Calculated properties

monoclinic AlGa2In3P6 [Cm] ((001) plane strained biaxially by +2.25%) was studied in LDA, where its longest Al–neighbour distance in the first coordination sphere equals 2.437 Å and its relative change in the (001) interplanar spacing equals -2.187 %. Experiment gives CdSe (hexagonal, P63mc) a band gap of 1.8 eV. Within RPBE, cubic CdSe (cadmium selenide) [Fm-3m] is found to have a theoretical band-gap energy of 0.00 eV. When ZnTe (F-43m) is measured, the Poisson's ratio is 0.31, the longitudinal speed of sound is 3.8 km/s (298 K) and the Debye temperature is 223 K. Within LDA, B1 zinc telluride is found to have an elastic stiffness coefficient c44 of 18.60 GPa, a Poisson's ratio from the Hill-averaged bulk and shear moduli of 0.328, a polycrystalline longitudinal elastic wave velocity v_l of 3.858 km s⁻¹, a transverse elastic wave velocity in the polycrystal of 1.953 km s⁻¹ and a Debye temperature (elastic) of 230.8 K. trigonal WCs4SO6 [P3] was studied in PET-MAD-S 1.6 (machine-learned potential), where its mean atomic volume equals 26.1 A^3/atom. rhombohedral InGa4P2Bi3 [R3m] was studied in PET-MAD-S 1.6 (machine-learned potential), where its bulk modulus equals 50 GPa. Within SevenNet-l3i5 (machine-learned potential), AlMoCo6 [P-6m2] (-0.8% biaxial strain in the (11-20) plane) is found to have a mean atomic volume of 11.4 A^3/atom. Within AM05, hexagonal MoTiN2 [P63/mmc] ((0001) plane strained biaxially by -2%) is found to have a theoretical band-gap energy of 0.00 eV. Within PBE, tetragonal PbLi4Se2I2 [P4/mmm] (+3.6% [100] uniaxial strain) is found to have a theoretical smallest direct gap of 0.743 eV. Within PBEsol, Sc3AlO6 [Cm] is found to have a m_h* (harmonic average over directions) of 2.334 mₑ. tetragonal LiH2N ((110) plane strained biaxially by -1.5%) was studied in PBEsol (remark: doubtful: two programs disagree under PBEsol), where its m_h* (harmonic average over directions) equals 3.663 mₑ. Pt2Ge [P63/mmc] (on the lattice of Co2Ge) was studied in LDA, where its N(E) within ~0.2 eV of E_F equals 0.403 states/eV per atom. Within PBE+D3(BJ), trigonal SnSeTe [P3m1] ((0001) plane strained biaxially by +1%) is found to have a N(E) within ~0.2 eV of E_F of 0.513 states/eV per atom, a mean Fermi velocity ⟨v_F⟩ of 7.405 10⁵ m/s, a strain energy per atom of 0.777 meV atom⁻¹ and a ⟨σ_∥⟩ (tension positive) of 0.582 GPa. A nanosheet of ZrHfS2Se2 (ε_biax = -2% in plane) was studied in HSE03, where its ionization potential (IP) equals 6.00 eV. Within PBE, orthorhombic Ca2Li2SbAs [Pmm2] is found to have a mean atomic volume of 23.9 A^3/atom. Within rev-vdW-DF2, trigonal ReTi2WS8 [P3m1] is found to have a theoretical band-gap energy of 0.00 eV. Within LDA, SiGe7 [Pmm2] is found to have an E_f of 0.01 eV per atom. rhombohedral In4PAsSb2 [R3m] ((0001) plane strained biaxially by -1.5%) was studied in PBE+D3(BJ) (remark: doubtful), where its N(E) within ~0.2 eV of E_F equals 0.051 states/eV per atom. monoclinic Pd5Fe4Mn [P2/m] was studied in PBEsol, where its mean atomic volume equals 13.4 A^3/atom. Experiment gives SiC (R3m) a volume of 10.33 Å³/atom (diffraction). trigonal SiC (silicon carbide) [P3m1] was studied in PBEsol, where its mean atomic volume equals 10.4 A^3/atom. monoclinic AlAuCl4 [C2/m] was studied in LDA, where its m_h* (harmonic average over directions) equals 2.555 mₑ. tetragonal MoW3O12 [I4mm] ((100) plane strained biaxially by +0.75%) was studied in PBEsol, where its mean atomic volume equals 14.1 A^3/atom. tetragonal Al3Co3NbTi [P-4m2] was studied in PBEsol, where its ρ equals 6.247 g/cm³, its mean nearest-neighbour distance equals 2.606 Å, its length of lattice vector a equals 3.685 Å, its unit-cell edge length c equals 7.801 Å and its average distance from the Nb site to its 12 nearest neighbors equals 2.683 Å. hexagonal TiSiO4 (titanium orthosilicate) [P-6m2] (+1% [1-100] uniaxial strain) was studied in HSEsol, where its theoretical smallest direct gap equals 5.788 eV. Within r2SCAN, tetragonal MnCuCs4F8 [I4/mcm] is found to have a net magnetization of 0.43 μB/atom.